Simulation summary

We ran r²SCAN on Zn3InAlO6 (R3m) (+2% uniaxial strain along [0001], other dimensions held) (remark: without LO-TO splitting) and found that its highest optical phonon frequency at Γ is 666 cm-1. When the strontium calcium oxide SrCaO2 (R-3m, No. 166) ([0001] axis strained uniaxially by +1.2%) is calculated with LDA, the volume per atom is 14.8 Å³ per atom. We ran MACE-MPA-0+D3(BJ) (machine-learned potential) on HfZrS2Se2 (P-3m1, No. 164) ([1-100] axis strained uniaxially by +1%) (remark: without LO-TO splitting) and found that its highest optical phonon frequency at Γ is 311 cm-1. We ran GGA-PBEsol on Cu2O (red copper oxide) (Pn-3m, No. 224) (under biaxial strain of +0.75% in the (001) plane) and found that its lowest q = 0 optical phonon frequency ν_opt (minus sign if imaginary) is 64.20 cm-1. We ran GGA-PBEsol on cubic tantalum(IV) carbide (+3% axial strain along [001] at fixed cross-section) (remark: without LO-TO splitting) and found that its highest optical phonon frequency at Γ is 560 cm-1. When HfTe2 (hafnium(IV) telluride) (P-3m1, No. 164) is calculated with rev-vdW-DF2, the density of states within about 0.2 eV of the Fermi energy is 0.285 states/eV per atom, the intraband plasma frequency ωp (isotropic average) is 2.389 eV, the bare in-plane plasma frequency ωp,ab is 2.736 eV, the ħω_p,c is 1.464 eV, the direction-averaged resistivity scaling figure of merit (ρ0λ) is 44.34 10⁻¹⁶ Ω m² and the basal-plane ρλ is 34.91 10⁻¹⁶ Ω m². When tetragonal rutile tin(IV) oxide is calculated with GW (G₀W₀@PBE), the calculated lowest direct bandgap is 2.010 eV. In experiments on SnO2 (P42/mnm), the band gap is 3.5 eV (rutile). We ran GGA-PBE on a sheet of Ti2SSe2Te and found that its mean NN distance is 2.528 Å, its separation of the outermost nuclei along the surface normal is 3.442 Å, its unit-cell parameter a is 3.507 Å, its unit cell dimension b is 6.193 Å and its mean distance between the titanium site and the 6 closest atoms is 2.586 Å. When the tantalum tungsten molybdenum phosphide TaWMoP3 (P-6m2, No. 187) (P-6m2-ordered, unlike-pair fraction 0%) is calculated with SevenNet-l3i5 (machine-learned potential), the volume per atom is 15.1 Å³ per atom. When Hf3Si3N8 (R3, No. 146) is calculated with PET-OMat-S+D3(BJ) (machine-learned potential), the lowest q = 0 optical phonon frequency ν_opt (minus sign if imaginary) is 82.26 cm-1. We ran r²SCAN on MgCr2O4 (magnesium chromite) (I4_1/amd, No. 141) and found that its VRH shear modulus G is 75.48 GPa, its polycrystalline Young's modulus (Hill) is 199.7 GPa, its largest on-site spin moment is 2.414 μ_B, its ν (Hill average) is 0.323 and its polycrystalline P-wave velocity is 8.084 km s⁻¹. As measured, it has an ordered moment of 1.63 μB (for Cr, neutron powder diffraction). We ran GGA-PBE on the cadmium magnesium zinc selenide CdMgZn2Se4 (P-42m, No. 111) (remark: without LO-TO splitting) and found that its highest optical phonon frequency at Γ is 284 cm-1. We ran GGA-PBE on a sheet of InGaSSe (remark: without LO-TO splitting) and found that its highest optical phonon frequency at Γ is 303 cm-1. When the yttrium palladium silicide YPd2Si2 (I4/mmm, No. 139) is calculated with GGA-PBE, the density of states within about 0.2 eV of the Fermi energy is 0.481 states/eV per atom. We ran Stillinger-Weber (force field) on Cd3S2Se (P3m1, No. 156) (-3% equibiaxial strain in (0001), other strain components zero) and found that its energy difference ΔE with respect to the unstrained lattice is 21.95 meV atom⁻¹ and its average in-plane stress (σxx + σyy)/2 (tensile > 0) is -4.778 GPa. We ran GGA-PBE on Cu2SSe (P-6m2, No. 187) and found that its density of states within about 0.2 eV of the Fermi energy is 0.722 states/eV per atom, its mean Fermi speed is 4.386 10⁵ m/s, its elastic stiffness coefficient c11 is 116.0 GPa, its elastic stiffness coefficient c12 is 90.35 GPa, its elastic stiffness coefficient c13 is 78.56 GPa and its elastic stiffness coefficient c33 is 119.5 GPa. We ran GGA-PBEsol on the indium gallium arsenide In4GaAs5 (R3m, No. 160) (at a pressure of 2 GPa) and found that its unit-cell parameter a is 4.203 Å, its unit-cell parameter c is 51.54 Å, its calculated density is 5.709 g/cm3, its mean NN distance is 2.552 Å, its shortest Ga–X distance (X in the first shell) is 2.431 Å and its distance from Ga to its farthest first-shell neighbor is 2.526 Å. When the calcium nickel tantalum oxide Ca3NiTa2O9 (P-3m1, No. 164) is calculated with PBE+U, the ΔEf is -3.10 eV per atom. When Pb2P2S7 (C2, No. 5) ([001] axis strained uniaxially by -1%) is calculated with GGA-PBEsol, the distance from P to its farthest first-shell neighbor is 2.150 Å and the average lateral strain is 0.567 %. When the bismuth chromium iron oxide Bi2CrFeO6 (R3, No. 146) is calculated with vdW-DF-cx (remark: not the ground state), the largest on-site spin moment is 3.820 μ_B. We ran r²SCAN on Na4CuPdF8 (P-1) (-1.6% biaxial strain in the (100) plane) and found that its largest on-site spin moment is 0.761 μ_B. We ran SevenNet-0 (machine-learned potential) on WMoO6 (P21/m) and found that its volume per atom is 14.5 Å³ per atom. We ran PET-OMat-S (machine-learned potential) on Ga6BAs3Sb4 (R3m, No. 160) (remark: without LO-TO splitting) and found that its highest optical phonon frequency at Γ is 574 cm-1. We ran GGA-PBE on the bismuth indium oxide BiIn3O6 (R3, No. 146) (under biaxial strain of +2.4% in the (11-20) plane) and found that its electron band mass is 0.99 mₑ.